Compound  Symmetry  Method  Remark  Average volume per atom [Å3/atom]  observed
Al₂Au₂MgBa  P3̄m1  hybrid DFT (HSE06)  -  23.3  -
SnAlLa  P6̄m2  AM05+SOC  -  25.7  -
CuSrCl₄  I4/mcm  DFT (PBEsol)  not the ground state  24.1  -
PdSr₂O₃  Immm  DFT (PBEsol)  -  14.7  volume = 15.05 Å³/atom (diffraction)
GaIn₄P₃Sb₂  R3m  MACE-MPA-0 (machine-learned potential)  -  29.2  -
KCO₃  R3̄c  SevenNet-l3i5 (machine-learned potential)  -  19.1  KCO3 (P21/c): volume = 15.33 Å³/atom (diffraction)
HgCdMg₂Te₄  Pm  SevenNet-0 (machine-learned potential)  -  36.7  -
TaNiCo3Cu  R3m  MACE-MPA-0 (machine-learned potential)  -  12.2  -